Calculated properties

r2SCAN+D4 gives Na$_2$Ti$_2$Sb$_2$O [I4/mmm] a ΔH$_f$ of -1.26 eV per atom.

Experimentally, UAl3 (Pm-3m) has a formation enthalpy of -114.2 kJ/mol, or -0.2959 eV/atom (cubic, 298 K). LAK predicts that UAl$_3$ intermetallic [Pm-3m] has a ΔH$_f$ of -0.36 eV per atom.

In experiments on TlCl (Pm-3m), the zone-centre TO phonon is 62.8 cm⁻¹ (infrared absorption maximum). MS2 gives TlCl [Pm-3m] (remark: without LO-TO splitting) a highest Γ-point phonon frequency of 51 cm-1.

As measured, YSi (Cmcm) has a = 4.25, c = 3.83 Å (on the paper's own axes). HSEsol gives CrB-type YSi [Cmcm] an a-axis length of 4.246 angstrom, a b of 10.473 angstrom and a lattice constant c of 3.793 angstrom.

In experiments on Ba4Ru3O10 (Cmce), the bulk modulus is 113.3 GPa (X-ray diffraction to 5.4 GPa). PBE+D3 predicts that barium ruthenium oxide (Ba$_4$Ru$_3$O$_{10}$) [Cmce] has a bulk modulus K of 105 GPa.

As measured, LiCaAlF6 (P-31c) has a Young's modulus of 96 GPa. hybrid DFT (HSE06) gives LiCaAlF$_6$ (LiCAF) an effective isotropic shear modulus μ of 38.0 GPa, a tensile modulus (isotropic) of 96.7 GPa, a Poisson coefficient ν in the isotropic approximation of 0.272, an elastic modulus C$_{11}$ of 119 GPa, an elastic modulus C$_{12}$ of 42.5 GPa and an elastic modulus C$_{13}$ of 50.5 GPa.

vdW-DF-cx predicts that V$_2$CAs MAX phase has a V/N of 11.6 Å³ per atom.

Measurements on Ce2O3 (P-3m1) find a formation enthalpy of -3.7233 eV/atom (hexagonal, 298.15 K, oxygen bomb calorimetry). BLYP gives A-type Ce$_2$O$_3$ a ΔH$_f$ of -3.46 eV per atom.

In the lab, Pb2VO2(SeO3)2Cl (P21) shows a volume of 15.75 Å³/atom (293 K, diffraction). r2SCAN0 gives Pb$_2$VO$_2$(SeO$_3$)$_2$Cl [P2$_1$] a V/N of 15.7 Å³ per atom.

When LiF (Fm-3m) is measured, the highest zone-centre phonon is 305.2 cm⁻¹. revPBE predicts that lithium fluoride (LiF) (remark: without LO-TO splitting) has a highest Γ-point phonon frequency of 234 cm-1.

When OsSi (P213) is measured, the band gap is 0.34 eV (cubic). hybrid DFT (HSE06) gives FeSi-type OsSi (geometry: r2SCAN) a calculated smallest direct gap of 1.19 eV.

In the lab, PbTe (Fm-3m) shows a = 6.46 Å (cubic, 298 K). r2SCAN+D3 predicts that rock-salt PbTe [Fm-3m] has an a-axis length of 6.493 angstrom.